TaWSe2Te2 (P-6m2, No. 187) was studied in LAK, where its calculated E_g equals 0.00 eV.
Al8TaTi3 (Imm2, No. 44) was studied in PET-OMat-S (machine-learned potential) (remark: without LO-TO splitting), where its highest-frequency Γ mode without LO–TO splitting equals 352 1/cm.
Within PBE, SnLi2N2 (P-3m1, No. 164) (applied [0001]–[1-100] shear of +2.25%) is found to have a calculated min. direct gap of 2.295 eV.
Within RPBE, Ni2CoFeB2 (Fmm2, No. 42) (+2.4% [010] uniaxial strain) is found to have a DOS near E_F (about ±0.2 eV) of 0.808 states/eV per atom, a spin polarization ratio near the Fermi energy of -36.07 % and a largest local magnetic moment (spin contribution) of 2.116 μ_B.
In the lab, LiF (Fm-3m) at ambient pressure shows a band gap of 13.7 eV (single crystal, optical absorption). B1 LiF (20 GPa) was studied in HSE06@PBE, where its calculated E_g equals 13.54 eV.
Within PBEsol, Rh3Si2 (P-3m1) (+2% biaxial strain in the (0001) plane, other dimensions held) (remark: without LO-TO splitting) is found to have a highest-frequency Γ mode without LO–TO splitting of 334 1/cm.
As measured, TiZnO3 (R-3) has a band gap of 3.1 eV. Within HSE06, LiNbO3-type TiZnO3 (R3c, No. 161) is found to have a calculated min. direct gap of 4.506 eV.
Within LDA, SnAg (P63/mmc, No. 194) is found to have a formation energy per atom of 0.04 eV per atom.
When NiSi (Pnma) is measured, the Debye temperature is 497 K (single crystal, calorimetric, T^3 term of the low-temperature specific heat). Within MACE-MPA-0 (machine-learned potential), NiSi (Pmmn) (remark: doubtful: it relaxed to a cell whose proportions differ from the given one's by over 8%) is found to have an elastic Debye temperature θ_D of 528.5 K.
Within PBEsol, Au8PdMg3 (P-4m2, No. 115) is found to have a V/N of 18.6 Å³ per atom.
Within PBEsol, Sn2HfGeO8 (Pmmm, No. 47) ((100) biaxial strain, ε = -1.6%) is found to have a maximum first-shell bond length around germanium of 1.987 Å and a lattice strain Δd/d_0 of the (100) planes of 1.152 %.
ordered Ga0.75Al0.25N (P3m1, No. 156) ((10-10) biaxial strain, ε = -0.5%) was studied in BLYP+D3, where its reciprocal of the direction-averaged inverse hole effective mass equals 0.501 m_0.